DFT results

Within HSE06 hybrid DFT, Ag₂MgGeTe₄ in No. 82 is found to have a calculated smallest direct band-gap energy Eg,dir of 1.12 eV.
FrHBr₂ in No. 12 was studied in HSE06 hybrid DFT, where its calculated smallest direct band-gap energy Eg,dir equals 5.20 eV.
Within HSE06 hybrid DFT, indium(III) arsenate (InAsO₄) in No. 82 is found to have a calculated smallest direct band-gap energy Eg,dir of 5.09 eV.
magnesium sulphide (MgS) in No. 194 was studied in HSE06 hybrid DFT, where its calculated smallest direct band-gap energy Eg,dir equals 4.04 eV.
Within HSE06 hybrid DFT, BiAl₂Se₄ in No. 126 is found to have a calculated smallest direct band-gap energy Eg,dir of 3.06 eV.
Within HSE06 hybrid DFT, SrAlSiH in No. 156 is found to have a calculated smallest direct band-gap energy Eg,dir of 1.73 eV, a calculated density of 3.14 g cm⁻³ and an energy above the lowest-energy combination of other phases of -55 meV per atom.
Within HSE06 hybrid DFT, ThTaN₃ in No. 161 is found to have a calculated smallest direct band-gap energy Eg,dir of 3.05 eV and a bandgap calculated with spin–orbit coupling (SOC) of 2.75 eV.
As measured, CsGeI3 (R3m) has a band gap of 1.6 eV. rhombohedral cesium germanium triiodide was studied in HSE06 hybrid DFT, where its calculated smallest direct band-gap energy Eg,dir equals 1.41 eV.
Within optB86b-vdW, ZnSb2O3Cl2 in Pnma is found to have a calculated smallest direct band-gap energy Eg,dir of 3.69 eV and a bandgap calculated with spin–orbit coupling (SOC) of 3.61 eV.
Within HSE06 hybrid DFT, MoSi2O7 in C2 is found to have a calculated smallest direct band-gap energy Eg,dir of 5.42 eV.
Within HSE06+D3, AlSiS in No. 166 is found to have a calculated smallest direct band-gap energy Eg,dir of 2.29 eV, a calculated density of 2.34 g cm⁻³ and an energy above the lowest-energy combination of other phases of 55 meV per atom.
Na₂Cu₂ZnTe₃ in No. 186 was studied in HSE06 hybrid DFT, where its calculated smallest direct band-gap energy Eg,dir equals 1.23 eV.